Calculated properties

Within DFT (PBEsol), the (010) surface of SnSi3 in Fmm2 (9.6 Å film, hydrogen-capped) (remark: doubtful: it includes the strain energy of another functional's geometry) is found to have a surface energy referenced to the bulk and molecular H2 of 0.309 J m-2.
In experiments on Nb3Ga (Pm-3n), the band gap is 0 eV (a metal, no gap). A15 Nb3Ga in Pm-3n was studied in WC, where its computed VBM–CBM gap equals 0.00 eV.
Experiment gives MgO (Fm-3m) an electron affinity of 1 eV. The (10-10) facet of wurtzite MgO (t_film = 8.6 Å) was studied in hybrid DFT (HSE06), where its CBM depth below vacuum equals 2.23 eV.
Within rSCAN, the (110) surface of zinc-blende HgSe in F-43m (10.9 Å film) is found to have a CBM depth below vacuum of 4.98 eV.